Simulation summary

| compound | space group | theory | volume [Å³ per atom] | experiment |
|---|---|---|---|---|
| YAl3N4 | Cm | r2SCAN | 12.2 | - |
| Ho2Pt8B | Pm | r2SCAN | 16.2 | - |
| BaRh5As3 | Cmcm | r2SCAN | 17.8 | - |
| In3GaO6 | Ia-3 | r2SCAN | 12.3 | - |
| TlAg(SeO4)2 | C2/m | HSE06 | 15.9 | - |
| C6H2F4 | P21/c | vdW-DF2 | 11.4 | volume 11.81 Å³/atom (173 K, diffraction) |
| BiZn2VO6 | P-1 | r2SCAN | 13.0 | - |
| CdTeO4 | Pbcn | r2SCAN | 13.2 | - |
| Na5AlO4 | Pbca | r2SCAN0 | 12.9 | volume 13.29 Å³/atom (diffraction) |
| Sr4Ti3O10 | I4/mmm | HSE06 | 12.5 | - |
| Cr3GaN | P-4m2 | r2SCAN | 12.5 | - |
| CsNbOBr4 | C2 | HSEsol | 30.6 | - |
| CuPt-ordered GaAs0.5P0.5 | R3m | HSE06+D3 | 20.9 | - |
| HfTeSe | P3m1 | optB86b-vdW | 27.4 | - |
| Sc3Ir3GaGe2 | P-62m | r2SCAN | 16.4 | - |
| layered perovskite Sr2RuO4 | I4/mmm | r2SCAN | 13.7 | volume 13.60 Å³/atom (diffraction) |
| BaCu2Ge | Pmmn | r2SCAN | 21.8 | - |
| calcium-ferrite-type CaGa2O4 | Pnma | r2SCAN0 | 10.1 | CaGa2O4 (P21/c): volume 13.29 Å³/atom (diffraction) |
| KSrP | Pnma | r2SCAN | 31.9 | - |
| Hg3BeSe4 | I-42m | r2SCAN+rVV10 | 25.3 | - |
| AlSe | P63/mmc | optB86b-vdW | 25.1 | - |
| K2MoO4 | C2/m | r2SCAN+rVV10 | 17.6 | volume 18.21 Å³/atom (diffraction) |
| Y2CoSn6 | Cmmm | r2SCAN | 24.1 | - |
| Sc2(SO4)3 | R-3c | r2SCAN | 14.8 | volume 14.46 Å³/atom (diffraction) |
| BaSrZr2O6 | I4mm | r2SCAN+rVV10 | 14.5 | - |
| Ca3Ga2Si2 | Immm | r2SCAN | 23.5 | - |
| TaNb3Ga2C2 | P3m1 | r2SCAN | 14.4 | - |
| ZrTe4 | P4/mcc | r2SCAN+rVV10 | 31.5 | - |
| DyAuIn2 | Cmcm | r2SCAN | 22.7 | - |
| antipovite (Cu5O2(PO4)2) | - | r2SCAN+U | 11.1 | volume 11.35 Å³/atom (diffraction) |
| Sr3Al2Ge4 | C2/m | r2SCAN | 24.6 | - |
| YbCrO3 | Pnma | r2SCAN+U | 10.7 | - |